Simulation summary

Formula & Space group & Case & Method & Remark & net magnetization [Bohr magnetons per atom] & measured \\
\hline
Sr2FeRuO6 & Fm-3m & - & WC & - & 0.6 & - \\
Ti2CrGa2 & P4/mbm & - & TPSS & - & 0.3 & - \\
tetragonal Co$_{2}$GaNi & P4/mmm & - & SCAN+rVV10 & - & 0.8 & - \\
RuCoCuAl & F-43m & (110) surface, 8.2 Å film & HISS & - & 0.7 & - \\
orthorhombic Br$_{2}$Cl$_{2}$Li$_{2}$Mn & Pmm2 & - & r2SCANh & - & 0.7 & - \\
orthorhombic Mn$_{2}$NPY & Cmcm & (100) facet, slab thickness = 7.1 Å & HSE12s & - & 1.8 & - \\
monoclinic MnP$_{2}$Rb$_{2}$S$_{6}$ & P2$_{1}$/c & (010) facet, slab thickness = 6.1 Å & GAM & - & 0.5 & - \\
monoclinic CoCu$_{7}$ & P2$_{1}$/m & - & DFT-PBEsol & - & 0.2 & - \\
monoclinic Pd$_{5}$V$_{2}$ & C2/c & (001) facet, slab thickness = 10.5 Å & DFT-r2SCAN & - & 0.6 & - \\
AgCoF4 & Cmmm & (010) surface, 7.2 Å film & DFT-HSE06 & not the ground state & 0.7 & - \\
cubic CoMnRhZn & F$\bar{4}$3m & (110) facet, slab thickness = 6.1 Å & DFT-r2SCAN & - & 1.5 & - \\
trigonal CrF$_{6}$Tl$_{2}$ & P$\bar{3}$m1 & (10$\bar{1}$1) facet, slab thickness = 10.4 Å & r2SCAN+rVV10 & - & 0.2 & - \\
MgCrO3 & R-3 & (0001) surface, 9.1 Å film & DFT-r2SCAN & - & 0.4 & - \\
tetragonal Fe$_{2}$Nd$_{2}$O$_{3}$Se$_{2}$ & I4/mmm & (100) facet, slab thickness = 3.9 Å & DFT-r2SCAN & - & 1.6 & - \\
rhombohedral CrCsTe$_{2}$ & R$\bar{3}$m & (11$\bar{2}$0) facet, slab thickness = 4.1 Å & DFT-PBEsol & - & 0.8 & - \\
AlNi$_{2}$Pt$_{6}$ & - & (001) surface slab, thickness ≈ 8 Å, indices referred to the ordered cell, Pd substituted for the outermost Pt & DFT (LDA) & - & 0.0 & - \\
orthorhombic Al$_{2}$Fe$_{3}$ & Fdd2 & - & HISS & - & 1.5 & - \\
monoclinic CoIr$_{2}$ & C2/m & - & optPBE-vdW & - & 0.6 & - \\
NaLiCuF6 & P312 & - & HSE03 & - & 0.1 & - \\
tetragonal MnSnTe$_{4}$Tl$_{2}$ & I$\bar{4}$2m & (100) facet, slab thickness = 8.4 Å & DFT-r2SCAN & not the ground state & 0.6 & - \\
Fe4Co3PtNi2 & P4mm & (110) surface, 8.0 Å film & DFT-HSE06 & - & 2.0 & - \\
TiCo2Se3 & P21/m & sheet, 2 layers & DFT-r2SCAN & - & 0.6 & - \\
hexagonal Cu$_{2}$Ti & P6$_{3}$/mmc & - & DFT-PBEsol & - & 0.4 & - \\
TiTa2Te4 & C2/m & (110) surface, 10.4 Å film & DFT-r2SCAN & - & 0.2 & - \\
Mn3Ni2 & P4/mmm & - & DFT-PBEsol & doubtful & 1.8 & - \\
cubic Br$_{6}$Rb$_{2}$Re & Fm$\bar{3}$m & (111) facet, slab thickness = 12.1 Å & HISS & not the ground state & 0.3 & - \\
tetragonal CoPd$_{3}$ & I4/mmm & (100) facet, slab thickness = 3.8 Å & PBEsol+SOC & - & 0.8 & - \\
tetragonal Al$_{5}$CoPd$_{4}$ & P4/mmm & (101) facet, slab thickness = 8.7 Å & DFT-r2SCAN & - & 0.1 & - \\
tetragonal AlMnNi$_{6}$ & P4/mmm & - & DFT-PBEsol & - & 0.6 & Mn0.5Al0.5Ni3 (alloy, Pm-3m): saturation moment per atom = 0.465 μB (Spontaneous magnetisation extrapolated to 0 K) \\
orthorhombic Al$_{3}$Fe$_{4}$Ni & Cmmm & - & DFT (LDA) & - & 0.1 & - \\
monoclinic Co$_{2}$Ir$_{3}$Ru$_{2}$ & C2/m & (100) facet, slab thickness = 13.0 Å & DFT-r2SCAN & - & 0.6 & - \\
triclinic Cd$_{2}$CuO$_{8}$P$_{2}$ & P$\bar{1}$ & - & DFT-PBEsol & - & 0.1 & - \\